Simulation summary

Within HISS, CsNiS<sub>2</sub> [R-3m] is found to have a cell volume per atom of 22.3 Å³ per atom.
Within HSE06 hybrid DFT, MoSi2-type Au<sub>2</sub>Al [I4/mmm] is found to have a theoretical electronic band gap of 0.00 eV. Experimentally, Au2Al (phase not stated) has a band gap of 0 eV (metallic, no gap).
Within DFT-LDA, TiNbCoNiCu<sub>2</sub> [P-3m1] (2 + 2 superlattice) is found to have a density of states within about 0.4 eV of the Fermi energy of 0.911 states/eV per atom.
Within GGA-PBEsol, hexagonal close-packed Pd is found to have a cell volume per atom of 14.6 Å³ per atom. When Pd (Fm-3m) is measured, the volume is 14.75 Å³/atom (diffraction).